| Formula | Symmetry | System | measured | Method | Remark | Result |
|---|---|---|---|---|---|---|
| Co2SiGe | Pmc21, #26 | +1.6% uniaxial deformation along [100] | - | DFT-PBE | - | density of electronic states g(E) within roughly 0.2 eV on either side of the Fermi level 0.712 states/eV per atom; energy difference ΔE with respect to the unstrained lattice 0.840 meV atom⁻¹; uniaxial stress (tension positive) 1.424 GPa |
| 2H-CuGaO2 | - | -1% (11-20) biaxial strain | unstrained CuGaO2 (R-3m): volume 11.32 Å³/atom (diffraction) | PET-OMAD-S (machine-learned potential) | - | mean atomic volume 10.8 Å³ per atom |
| FeMnPdNi | Pmmm, #47 | +1% uniaxial deformation along [010] | - | DFT-PBE | - | cell parameter a 3.632 Å; b 3.825 Å; unit-cell parameter c 3.793 Å; theoretical density 8.693 g/cm^3; mean distance to the closest neighbouring atom 2.626 Å; d_min(Mn–first shell) 2.626 Å |
| MnPd | Pm-3m | - | - | revTPSS | not the ground state; doubtful | DOS spin polarization near E_F -38.78 % |
| Pt7PdGeSi7 | Pm, #6 | - | - | PET-MAD-S 1.6 (machine-learned potential) | - | formation energy -0.65 eV per atom |
| antifluorite Rb2Se | Fm-3m | - | - | GW (G₀W₀@PBE) | - | calculated E_gap 3.42 eV |
| MoS2 | - | sheet, +0.75% uniaxial strain along a shortest lattice vector | - | DFT-HSE06 | doubtful: it includes the strain energy of another functional's geometry | energy difference ΔE with respect to the unstrained lattice 0.065 meV atom⁻¹ |
| PbSiCSn | R3m | on the lattice of GeSiCSn | - | rev-vdW-DF2 | - | mean distance to the closest neighbouring atom 2.226 Å; average Pb-site bond length (first coordination sphere) 2.754 Å |
| MgPb | P4/mmm | +3.6% biaxial strain in the (001) plane, other dimensions held | - | DFT (LDA) | doubtful | frequency of the lowest Γ-point optical mode (negative values denote imaginary frequencies) 146.7 1/cm |
| CoNi3 | Cmmm, #65 | -2% (001) biaxial strain | - | MEAM (force field) | - | energy difference ΔE with respect to the unstrained lattice 10.54 meV atom⁻¹; average in-plane stress (tensile positive) -7.826 GPa |
| Pt2MnGa | Fm-3m, #225 | in the Ni2MnGa lattice | - | DFT-PBE | - | density of electronic states g(E) within roughly 0.2 eV on either side of the Fermi level 0.548 states/eV per atom; mean Fermi velocity ⟨v_F⟩ 5.132 10⁵ m/s; DOS spin polarization near E_F -30.62 %; maximum local spin moment 3.399 μB |
| Ga5AsSb4 | I-4, #82 | - | - | PBEsol+D3 | - | formation energy -0.15 eV per atom |
| SbO2 | I41/amd, #141 | - | SbO2 (Pna21): volume 12.81 Å³/atom (diffraction) | PW91 | - | mean atomic volume 16.7 Å³ per atom |
| Zr4Nb2CN5 | P-3m1, #164 | - | - | PW91 | - | density of electronic states g(E) within roughly 0.4 eV on either side of the Fermi level 0.281 states/eV per atom |
| Si2GeSn | P3m1 | -3% biaxial strain in the (0001) plane | - | DFT-PBE | without LO-TO splitting | highest optical phonon frequency at Γ 379 1/cm |
| AlGa2N3 | Fmm2, #42 | - | AlGa2N3 (alloy, P63mc): band gap 4.09 eV (film, photoluminescence peak) | rVV10 | doubtful: it relaxed to a cell whose proportions differ from the given one's by over 8% | calculated E_gap 0.89 eV |
| GaBPSb | P3m1, #156 | - | - | HSE06@PBE | - | calculated E_gap 1.25 eV |
| SnSi11 | Cm | - | - | GFN1-xTB (tight binding) | - | Voigt–Reuss–Hill shear modulus 28.22 GPa; E_Hill 74.48 GPa; polycrystalline Poisson's ratio ν (Hill average) 0.320; Vickers hardness predicted by an empirical model 4.262 GPa; longitudinal wave speed c_L in a polycrystal 6.667 km s⁻¹ |
| Ga2NP | P-4m2, #115 | - | - | RPBE | without LO-TO splitting | highest optical phonon frequency at Γ 465 1/cm |
| SrPt2As2 | P4/nmm, #129 | - | - | WC | - | density of electronic states g(E) within roughly 0.2 eV on either side of the Fermi level 0.630 states/eV per atom |
| NaZn2 | P6/mmm | - | - | PET-OMAD-S (machine-learned potential) | - | bulk modulus B 33 GPa |
| Cu | - | - | volume 11.79 Å³/atom (293 K, diffraction) | DFT (LDA) | - | mean atomic volume 10.8 Å³ per atom |
| AuBi3 | P4/mmm | - | - | DFT-PBEsol | - | cell parameter a 3.153 Å; unit-cell parameter c 12.13 Å; theoretical density 11.35 g/cm^3; mean distance to the closest neighbouring atom 2.860 Å |
| Nb5N6 | P63/mcm, #193 | +1% (11-20) biaxial strain | unstrained Nb5N6 (P63/mcm): a = 5.193, c = 10.38 Å (diffraction) | DFT-r2SCAN | - | cell parameter a 5.240 Å; unit-cell parameter c 10.51 Å; theoretical density 7.352 g/cm^3; mean distance to the closest neighbouring atom 2.151 Å; d_min(Nb–first shell) 2.136 Å; maximum distance from Nb to its first-shell neighbors 2.207 Å |